Computed values

Crystal	Space group	System	Method	Remark	Result	experimental value
Sr7H12Cl2	P-6	-	r2SCAN meta-GGA	-	powder d 0.42 pm/V; largest d with pump and harmonic polarised alike 0.61 pm/V; Miller ratio 0.023 pm/V	-
Ba5Nb4O15	P-3m1	at 600 K	r2SCAN meta-GGA	-	frequency below which heat is carried (50%) 53 cm-1; frequency below which heat is carried (90%) 298 cm-1	-
K2Te	Fm-3m	-	HSE06 hybrid DFT	-	electronic permittivity 3.21; refractive index 1.79; birefringence 0.000; reflectance below the gap 0.080; electronic polarisability 13.6 Å³ per formula unit	-
Li4P2O7	P-1	at 600 K	r2SCAN meta-GGA	-	frequency below which heat is carried in 100 nm grains (50%) 67 cm-1; frequency below which heat is carried in 100 nm grains (90%) 233 cm-1	-
MoLaN3	R3c	p-type transport	r2SCAN + spin-orbit coupling	The undoped crystal's own electrons and holes change the coefficient by 10 μV/K or more up to 10¹⁸ per cm³ at 900 K, and the second set's often at heavier doping and lower temperature too. Those values hang on the gap, and on giving electrons and holes the same relaxation time. r2SCAN usually makes a gap too narrow. HSE06 gives these bands a gap of 1.91 eV	Seebeck coefficient at 300 K (doping 1e+18 per cm³) 626 μV/K; Seebeck coefficient at 300 K (doping 1e+19 per cm³) 429 μV/K; Seebeck coefficient at 300 K (doping 1e+20 per cm³) 236 μV/K; Seebeck coefficient at 300 K (doping 1e+21 per cm³) 87 μV/K	-
SbB3O6	C2	-	r2SCAN meta-GGA	-	static dielectric constant 10	-
BiCdO2Cl	P21/m	-	r2SCAN and r2SCAN+rVV10	-	static dielectric constant 15	-
InCu4Tb	F-43m	p-type transport	HSE06 hybrid DFT	-	highest power factor over relaxation time (300 K) 52 ×10¹⁰ W/(m K² s); highest power factor over relaxation time (600 K) 150 ×10¹⁰ W/(m K² s); highest power factor over relaxation time (900 K) 230 ×10¹⁰ W/(m K² s)	-
Sr2MgIrO6	I4/m	-	HSE06 hybrid DFT	-	electronic permittivity 5.20; refractive index 2.28; birefringence 0.035; reflectance below the gap 0.152; electronic polarisability 17.0 Å³ per formula unit	-
α-MoNiO4	C2/m	-	PBEsol+U	without LO-TO splitting	highest zone-center phonon 976 cm-1	highest zone-centre phonon 961.7 cm⁻¹ (single crystal, 295 K, Raman spectroscopy)
AlF3	P4/mbm	p-type transport	r2SCAN + spin-orbit coupling	-	Seebeck coefficient at 900 K (doping 1e+18 per cm³) 854 μV/K; Seebeck coefficient at 900 K (doping 1e+19 per cm³) 655 μV/K; Seebeck coefficient at 900 K (doping 1e+20 per cm³) 457 μV/K; Seebeck coefficient at 900 K (doping 1e+21 per cm³) 259 μV/K	-
Cu5O10As2	P-1	at 300 K	r2SCAN meta-GGA	-	median speed (heat carriers along the best direction) 2.1 km/s; median lifetime (heat carriers along the best direction) 4.3 ps	-
Ca2BN2Cl	Pnma	-	r2SCAN meta-GGA	-	nearest neighbours (B–N) 1.33 Å; nearest neighbours (Ca–N) 2.34 Å; nearest neighbours (Ca–Cl) 2.85 Å	-
ordered MgSe0.8S0.2	Immm	at 300 K	r2SCAN meta-GGA	-	lattice thermal conductivity 5.7 W/(m K); isotopically pure lattice thermal conductivity 5.8 W/(m K); lattice thermal conductivity in 100 nm grains 2.9 W/(m K); lattice thermal diffusivity 2.9 mm²/s; isochoric heat capacity 1.95 MJ/(m³ K); heat capacity weighted anharmonic linewidth percent of frequency 3.3	-
MgFeSiO4	Pnma	at 300 K	r2SCAN+U	-	lattice thermal conductivity (a) 4.0 W/(m K); lattice thermal conductivity (b) 8.6 W/(m K); lattice thermal conductivity (c) 8.3 W/(m K)	-
Ca2MnTa2O8	C2/c	at 300 K	r2SCAN+U	-	lattice thermal conductivity within one 100 nm grain (a) 1.6 W/(m K); lattice thermal conductivity within one 100 nm grain (b) 1.5 W/(m K); lattice thermal conductivity within one 100 nm grain (c) 2.4 W/(m K)	-
Ir2S3	Pbcn	at 300 K	r2SCAN meta-GGA	-	lattice thermal conductivity (a) 22 W/(m K); lattice thermal conductivity (b) 31 W/(m K); lattice thermal conductivity (c) 30 W/(m K)	-
TiLuO3 perovskite	-	-	r2SCAN+U and HSE06	-	strongest infrared line 442 cm-1; strongest infrared line's intensity 720 km/mol; total infrared intensity 4760 km/mol; highest polar longitudinal frequency 710 cm-1	-
Nb4CaO11	P6322	-	r2SCAN meta-GGA	-	rms displacement at 298 K (Ca, c) 0.101 Å; rms displacement at 298 K (Ca, perpendicular to c) 0.092 Å; rms displacement at 298 K (Nb, c) 0.070 Å; rms displacement at 298 K (Nb, perpendicular to c) 0.078 Å; rms displacement at 298 K (O, c) 0.085 Å; rms displacement at 298 K (O, perpendicular to c) 0.092 Å	-
TaCu3Te2Se2	Cmm2	p-type transport	r2SCAN + spin-orbit coupling	-	highest power factor over relaxation time (300 K) 8.3 ×10¹⁰ W/(m K² s); highest power factor over relaxation time (600 K) 26 ×10¹⁰ W/(m K² s); highest power factor over relaxation time (900 K) 42 ×10¹⁰ W/(m K² s)	-
ZnTi2N MAX phase	-	-	r2SCAN meta-GGA	-	volume 13 Å³/atom	-
KBePO4	Pna21	-	r2SCAN meta-GGA	signs depend on the cell's orientation	piezoelectric strain coefficient (d15) 6.9 pC/N; piezoelectric strain coefficient (d24) 4.8 pC/N; piezoelectric strain coefficient (d31) 3.4 pC/N; piezoelectric strain coefficient (d32) 0.9 pC/N; piezoelectric strain coefficient (d33) -3.2 pC/N	-
Sc3As2Te	P63/mmc	-	r2SCAN meta-GGA	-	phonon energy below which half of the resistivity at 77 K lies 19 meV	-
Ca4Al2Si2O11	C2	at 600 K	r2SCAN meta-GGA	-	frequency below which heat is carried (50%) 102 cm-1; frequency below which heat is carried (90%) 504 cm-1	-